Task: estimate the GGA-PBE result for YZr3S6 in P6322.
Answer: average volume per atom 22.8 Å³/atom

Q: What does r2SCAN+U give for CuV₂O₆ (copper(II) metavanadate) in P2₁/c?
A: The average volume per atom is 12.6 Å³/atom.

Task: estimate the GGA-PBE result for CsBaCl₃ in P2₁3.
Answer: average volume per atom 43.9 Å³/atom

Q: What does r2SCAN+rVV10 give for Li₂Mn(OH)₆ in R3 (remark: the magnetic order is undecided)?
A: The maximum local moment m_max is 2.55 μ_B, the volume magnetization μ0M is 0.34 T and the FM stabilisation energy against the most favourable competing order is 0.0 meV per magnetic atom.

Task: estimate the r²SCAN result for Na8Se3S in I4/mmm.
Answer: average volume per atom 25.2 Å³/atom

Task: estimate the linear response in PBEsol result for NaTl₂Bi in P4/mmm.
Answer: electron-phonon coupling constant λ 1.21

Task: estimate the HSE result for PdSe2 in C2/c.
Answer: calculated bandgap energy 0.47 eV
As measured, PdSe2 (layered pentagonal, Pbca) has a band gap of 0.49 eV (300 K, photoconductor spectral response).

Q: What does the learned potential PET-MAD, at its own relaxed structure and not DFT's give for CsIr₄Si₄ in I4/m?
A: The volume after relaxation with a machine learning potential is 17.74 Å³/atom, the MLIP formation energy (MLIP-relaxed structures) is -0.553 eV per atom and the MLIP energy above competing phases (MLIP-relaxed structures) is 108 meV per atom.

Task: estimate the HSE result for wurtzite-stannite Cu₂MgSiS₄.
Answer: calculated bandgap energy 3.11 eV
Experimentally, it has a band gap of 3.2 eV (powder, UV/Vis/NIR diffuse reflectance).

Q: What does r2SCAN+rVV10 give for Rb₂NaBiF₆ in Fm3̄m?
A: The average volume per atom is 17.7 Å³/atom.
In experiments on Rb2NaBiF6 (Fm-3m), the volume is 18.24 Å³/atom (diffraction).

Task: estimate the r²SCAN result for ThIr₂C in P6₂22.
Answer: ΔEf -0.45 eV per atom

Task: estimate the r²SCAN result for GdCo2Ni2B4 in Pmmn.
Answer: average volume per atom 9.8 Å³/atom

Task: estimate the HSE result for RbMnI3 in Imma.
Answer: calculated bandgap energy 2.99 eV

Q: What does r²SCAN give for BaCuSb₂ in P4/nmm?
A: The D_calc is 6.33 g/cc, the energy relative to competing phases is 48 meV per atom, the cohesive energy of the solid is 3.38 eV per atom and the electronic density of states at the Fermi level N(EF) is 0.48 per eV per atom.

Task: estimate the GGA-PBE result for CeFe₂B₆ in Immm.
Answer: ΔEf -0.56 eV per atom

Q: What does r²SCAN give for Mg₃Cd₄Pb₅ in P4/mmm?
A: The net magnetic moment μ is 0.00 μ_B/atom.

Task: estimate the r2SCAN+rVV10 result for Tl2InBr3 in Amm2.
Answer: average volume per atom 32.3 Å³/atom

Q: What does r²SCAN give for RbCaAsO₄ in Cmcm?
A: The D_calc is 3.98 g/cc, the energy relative to competing phases is 26 meV per atom and the cohesive energy of the solid is 4.66 eV per atom.

Task: estimate the r2SCAN+U result for Ba₃Co₂O₆(O₂) in P2/m.
Answer: average volume per atom 14.4 Å³/atom

Task: estimate the HSE result for ilmenite-type lithium metaarsenate.
Answer: calculated minimum direct band gap 6.06 eV

Q: What does r2SCAN+rVV10 give for α-SrCr₂O₄?
A: The average volume per atom is 12.4 Å³/atom.
In the lab, it shows a volume of 12.51 Å³/atom (diffraction).

Q: What does r2SCAN+rVV10 give for argyrodite Na₆PS₅I?
A: The net magnetic moment μ is 0.00 μ_B/atom.

Task: estimate the r²SCAN result for InAsF6 in R-3m.
Answer: calculated bandgap energy 3.95 eV

Q: What does HSE06+D3 give for VMoO5 in P4/n?
A: The calculated minimum direct band gap is 3.25 eV and the D_calc is 4.13 g/cc.
In the lab, it shows a band gap of 1.6 eV (photoacoustic spectroscopy).

Task: estimate the HSE result for Tl₂SnS₃ in P2₁/m.
Answer: calculated bandgap energy 1.28 eV
Measurements on Tl2SnS3 (monoclinic, C2/m) find a band gap of 1.44 eV.

Task: estimate the HSE result for CsNa₂BeCl₅ in I4/mcm.
Answer: calculated minimum direct band gap 6.01 eV

Task: estimate the r²SCAN result for Cs₅BiCrO₃ in P2₁/m.
Answer: average volume per atom 37.6 Å³/atom

Task: estimate the GGA-PBE result for KScSi2O6 in C2/c.
Answer: net magnetic moment μ 0.00 μ_B/atom

Q: What does GGA-PBE give for HfMo₄Si₃ in C2/m?
A: The D_calc is 8.88 g/cc, the energy relative to competing phases is 41 meV per atom, the cohesive energy of the solid is 6.15 eV per atom and the electronic density of states at the Fermi level N(EF) is 0.62 per eV per atom.

Task: estimate the r²SCAN result for LuSBr in P2₁/c.
Answer: bulk modulus B0 53 GPa

Task: estimate the r²SCAN result for HfFe₅ in P6₃mc.
Answer: ΔEf -0.11 eV per atom

Task: estimate the r2SCANh result for Sr₂MgMn₂P₂O₂ in I4/mmm.
Answer: maximum local moment m_max 3.99 μ_B and volume magnetization μ0M 0.00 T